Calculated properties

Within DFT-r2SCAN, the MoO3 (0 1 0) surface (No. 40) is found to have an E_vac − E_VBM of 8.57 eV. Experimentally, MoO3 (Pnma) has an ionisation energy of 9.5 eV. HgCd2ZnSb4 (No. 4) was studied in DFT-HSE06, where its enthalpy of formation equals -0.07 eV/atom. Within a fit to the RPA's screening (on r²SCAN's bands), B6P (No. 166) is found to have an inverse screening radius of 1.45 Å⁻¹. MgAlF5 (No. 15) was studied in DFT-r2SCAN, where its enthalpy of formation equals -3.81 eV/atom. Within phonons at Γ and the response to a field (r²SCAN), CuAuWTe4 (No. 23) (temperature: 600, bands: hse06, carriers: holes, doping: 19) is found to have an εs (AMSET input) of 10.3 and an effective polar optical phonon energy of 14 meV. Ni2Si (No. 189) was studied in DFT-r2SCAN, where its V/N equals 10.7 Å³/atom. Experiment gives Ni2Si (P63/mmc) a volume of 10.22 Å³/atom (diffraction). Within optB86b-vdW, Cu3Se4 (No. 166) is found to have a D_calc of 5.87 g/cm³, an energy relative to competing phases of 52 meV atom⁻¹ and a Fermi-level density of states of 0.86 per eV per atom. Within r²SCAN+rVV10, the (111) surface of YAlSeS2 (Pnma) is found to have an E_surf of 0.79 J m⁻².